DFT results

formula; space group; system; method; remark; result; experiment
Ag2HgGeSSe3; Cm; -; TM; doubtful: it includes the strain energy of another functional's geometry; E_form -0.13 eV/atom; -
francium iron fluoride FrFeF6; R-3; -; r2SCAN meta-GGA; doubtful; directional harmonic mean hole mass ⟨1/mh*⟩⁻¹ 8.382 m₀; -
ScSbS2F2; Pmn21; -; SevenNet-l3i5+D3(BJ) (machine-learned potential); without LO-TO splitting; top zone-centre optical mode 511 cm-1; -
WC-type vanadium nitride; -; -; DFT-LDA; -; cell volume per atom 8.2 Å³/atom; VN (Fm-3m): volume 8.77 Å³/atom (diffraction)
Ru2PdPtO8; Immm; -; HSE06 hybrid DFT; doubtful: the run may have ended in a false, metastable or unconverged electronic or spin state; "density of states within about 0.4 eV of the Fermi energy 0.258 states/eV per atom; maximum zone-centre phonon frequency ω_max of the modelled cell 780.4 cm-1"; -
Cd3MgS2Te2; P3m1; at a pressure of 6 GPa; HSE06 hybrid DFT; -; calculated energy gap 1.05 eV; -
Sb2SnSe5; P1; -; rev-vdW-DF2; -; electron effective mass m* 0.71 m₀; -
HgSb2Se2Cl2; C2/m; -; optB88-vdW; -; E_form -0.62 eV/atom; -